Simulation summary

We ran rev-vdW-DF2 on SnPtTe4 [P2/m] (under uniaxial strain of -2% in the [010] direction) and found that its calculated band gap is 0.00 eV. Experiment gives Mg0.25Zn0.75O (alloy, wurtzite, P63mc) a band gap of 3.8 eV (film, 300 K, optical absorption). We ran HSE06@PBE on ordered Mg0.25Zn0.75O [P-43m] and found that its calculated band gap is 2.98 eV. When Ti4IrNi3 [P4/mmm] is calculated with DFT (PBEsol), the calculated band gap is 0.00 eV. Measurements on unstrained In3PAs2 (alloy, F-43m) find a band gap of 0.7 eV (0 K, transmission edge and photoluminescence). When In3PAs2 [P3m1] (constrained to the In3PSb2 lattice) is calculated with HSEsol, the calculated band gap is 0.00 eV. We ran r2SCAN+rVV10 on AlB5N6 [Amm2] and found that its calculated band gap is 2.84 eV. As measured, ZrSSe (alloy, P-3m1) has a band gap of 1.32 eV (optical absorption). We ran optB88-vdW on ZrSSe [P6_3mc] and found that its calculated band gap is 0.70 eV. We ran GW (G0W0@PBE) on Ti2CO2 [I-4m2] (at 3 GPa) and found that its calculated band gap is 1.56 eV. We ran HSE06@PBE on OsGe [P213] and found that its calculated band gap is 0.80 eV. When Ge2BiAsTe5 [P3m1] (P3m1 order with 40% unlike pairs) is calculated with HSEsol, the calculated band gap is 0.35 eV. When Co2AgPd [P-6m2] (-0.8% uniaxial strain along [1-100]) is calculated with DFT (PBE), the calculated band gap is 0.00 eV. When Cs3BrI2 [I4/mmm] (-1.5% equibiaxial strain in (001)) is calculated with DFT (PBE), the calculated band gap is 4.03 eV. When AlP (zincblende, F-43m) is measured, the band gap is 2.45 eV (298 K, indirect). We ran PBE0 on AlP [P6_3/mmc] and found that its calculated band gap is 1.84 eV. In the lab, SnO2 (P42/mnm) shows a band gap of 3.54 eV (tetragonal, 300 K). We ran PBE0@PBE on rutile SnO2 [P4_2/mnm] and found that its calculated band gap is 3.48 eV. We ran PBE0 on ordered Sn0.1Si0.9 [I-4m2] and found that its calculated band gap is 1.50 eV. When ordered ZnS0.2Se0.6Te0.2 [Imm2] (-0.8% equibiaxial strain in (001)) is calculated with DFT (PBE), the calculated band gap is 0.94 eV. As measured, NaF (Fm-3m) has a band gap of 11.6 eV (NaCl structure). We ran GW (G0W0@PBE) on rock-salt NaF [Fm-3m] and found that its calculated band gap is 10.91 eV. In experiments on unstrained HfO2 (monoclinic, P21/c), the band gap is 5.7 eV. When antipolar orthorhombic HfO2 (+1.6% equibiaxial strain in (001), other strain components zero) is calculated with HSE06@PBE, the calculated band gap is 5.84 eV. When MgZnCl4 [P2/m] (on the lattice of MgCdCl4) is calculated with HSE06@PBE, the calculated band gap is 5.26 eV. We ran r2SCAN+D3(BJ) on Ga4Se3S [P3m1] (+2% biaxial strain in the (0001) plane) and found that its calculated band gap is 0.90 eV. We ran mBJ on ordered Ge1.5Si1.5N4 [R3] (under uniaxial strain of +1.5% in the [0001] direction) and found that its calculated band gap is 3.91 eV. We ran DFT (PBEsol) on Li4NbAg3O8 [C2/m] (constrained to the Li4NbCu3O8 lattice) and found that its calculated band gap is 0.00 eV. We ran PBE0 on Pb2TiSnO6 [P4/mmm] and found that its calculated band gap is 3.78 eV. We ran GW (G0W0@PBEsol) on HfSnO4 [Cmmm] (+2.4% uniaxial strain along [100], other dimensions held) and found that its calculated band gap is 3.69 eV. When GaY2BN4 [P3m1] is calculated with HSE06@PBE, the calculated band gap is 1.66 eV. When Na2HgGeO4 [Pmm2] (at 4.5 GPa) is calculated with DFT (PBEsol), the calculated band gap is 0.00 eV. When a two-dimensional crystal of GeSe (biaxial in-plane strain ε = +2%) is calculated with HSEsol, the calculated band gap is 1.41 eV. We ran PBE+D4 on In3AlGa2P6 [P31m] and found that its calculated band gap is 0.95 eV. When TiPTe3 [R-3] is calculated with hybrid DFT (HSE06), the calculated band gap is 0.00 eV. We ran HSE06@PBE on Al7Te10 [R32] (+1% equibiaxial strain in (10-10), other strain components zero) and found that its calculated band gap is 2.19 eV. We ran DFT (PBE) on CoNiSe2 [P-3m1] (at 2.5 GPa) and found that its calculated band gap is 0.00 eV. We ran PBE0 on BiAlSe3 [R3c] and found that its calculated band gap is 2.18 eV. Experiment gives In0.5Al0.5N (alloy, wurtzite, P63mc) an optical gap of 2.56 eV (film, sputtered on sapphire, degenerate n-type 10^20-10^21 cm-3, Burstein-Moss shifted). We ran revTPSS on ordered In0.5Al0.5N [P3m1] and found that its calculated band gap is 0.74 eV.